Computed values

DFT (PBE) predicts that cubic perovskite BaTiO3 has a CBM effective mass of 0.61 m_0. Experiment gives BaTiO3 (P4mm) an electron mass of 6.5 m_e.
DFT (PBE) predicts that hexagonal WMoN2 (P63/mmc, No. 194) has a DOS within ~0.4 eV of E_F of 0.399 states/eV per atom and a total energy minus that of the P3m1 configuration in which 12% of pairs are unlike of 36.05 meV atom⁻¹.
DFT (PBE) gives monoclinic Y2HfTiO7 (Cm, No. 8) (biaxially strained by -2% in the (010) plane) an average volume per atom of 15.6 Å³ per atom.
revTPSS predicts that monoclinic FeCoNi2B4 (Pm, No. 6) has a DOS within ~0.2 eV of E_F of 0.426 states/eV per atom.
DFT (r2SCAN) predicts that rutile HfO2 (P42/mnm) has a one-third of the trace of the high-frequency dielectric tensor of 4.368. As measured, HfO2 (phase not stated) has an electronic permittivity of 4 (from refractive index squared).
vdW-DF-C09 gives trigonal In6P5As (P3m1, No. 156) (remark: doubtful: the gap is so narrow that the bands may be inverted) a CBM effective mass of 0.03 m_0.
DFT (r2SCAN) predicts that monoclinic HfZr2N3 (P2/m, No. 10) (biaxially strained by +1.5% in the (001) plane) has a DOS within ~0.4 eV of E_F of 0.316 states/eV per atom, a strain energy E_s of 7.704 meV atom⁻¹ and a half-trace of the in-plane stress tensor (compression negative) of 6.686 GPa.
DFT (PBE) predicts that TiO2-II (Pbcn) (+1.6% uniaxial strain along [001], other dimensions held) has an average nearest-neighbor distance of 1.887 Å, a min. Ti–1NN distance of 1.887 Å and a longest Ti bond length in the first coordination shell of 2.130 Å.
DFT (PBE) predicts that NbW2Mo (Pmmm) (-1% biaxial strain in the (001) plane) has a unit-cell parameter a of 3.170 Å, a lattice constant b of 4.470 Å, a lattice constant c of 4.593 Å, a density of 14.20 g/cm3, an average nearest-neighbor distance of 2.740 Å and a min. Nb–1NN distance of 2.740 Å.
DFT (PBE) gives InI (Pm-3m) an average volume per atom of 37.9 Å³ per atom. Experimentally, InI (Cmcm) has a volume of 37.35 Å³/atom (diffraction).
HSE06@PBE gives hexagonal Cs2Se (P63/mmc, No. 194) a calculated energy gap of 2.71 eV.
DFT (r2SCAN) gives hexagonal close-packed Re (under an applied pressure of 2.5 GPa) a ΔV/V_0 of -0.611 %.
PET-OMat-S+D3(BJ) (machine-learned potential) gives η-Zr4Ru2N (under an applied pressure of 16 GPa) an average volume per atom of 15.2 Å³ per atom.
MACE-MPA-0 (machine-learned potential) predicts that CuSe (P63/mmc) (started as NiAs type) has an E − E(P63/mmc) of 70.79 meV atom⁻¹.
HSEsol predicts that AgCuCl2 (P3m1) (at 2 GPa) has a calculated direct gap E_g,dir of 1.937 eV.
DFT (r2SCAN) gives rock-salt SnSb (Fm-3m) (+1% biaxial strain in the (001) plane) a DOS within ~0.2 eV of E_F of 0.415 states/eV per atom, an average Fermi velocity of 13.79 10⁵ m/s, a strain energy E_s of 2.615 meV atom⁻¹ and a half-trace of the in-plane stress tensor (compression negative) of 1.457 GPa.
HSE06@PBE predicts that MgZn5O6 (P3m1) (+2% biaxial strain in the (0001) plane) has a calculated energy gap of 2.67 eV.
DFT (PBEsol) predicts that rhombohedral AuIn2Sn2Sb (R3m, No. 160) (under biaxial strain of +2.4% in the (0001) plane, other dimensions fixed) (remark: doubtful) has a strain energy E_s of 9.782 meV atom⁻¹.
DFT (PBE) predicts that TiV4Si3 (I4/mcm) (+1.5% biaxial strain in the (001) plane) has an out-of-plane strain normal to (001) of -0.894 %.
WC gives rhombohedral Ca3WO6 (R-3, No. 148) (remark: doubtful: it includes the strain energy of another functional's geometry) a formation energy per atom of -2.90 eV atom⁻¹. Experimentally, Ca3WO6 (P21/c) has a formation enthalpy of -2930.5 kJ/mol, or -3.0372 eV/atom (298 K).
DFT (PBE) predicts that CuBiS2 (P4/mmm) has a density of 6.631 g/cm3, an average nearest-neighbor distance of 2.703 Å, a unit-cell parameter a of 3.949 Å, a lattice constant c of 5.406 Å and a mean distance d_avg of the 6 nearest atoms from the Cu site of 2.763 Å. In the lab, CuBiS2 (emplectite, Pnma) shows a density of 6.38 g/cm³.
DFT (PBEsol) predicts that orthorhombic ZrO2 (Pbcn, No. 60) has a highest Γ-point phonon frequency of the simulation cell of 756.5 cm⁻¹.
PET-OMAD-S (machine-learned potential) predicts that rhombohedral Ru4CSi3 (R3, No. 146) has a c44 of 74.77 GPa, a ν_H of 0.319, an isotropic aggregate V_P of 6.346 km s⁻¹, a polycrystalline transverse sound velocity of 3.272 km s⁻¹ and a Debye temperature from elastic constants of 472.0 K.
DFT (PBE) gives a 2D sheet of BiI3 (remark: without LO-TO splitting) a highest-frequency Γ mode without LO–TO splitting of 142 cm⁻¹.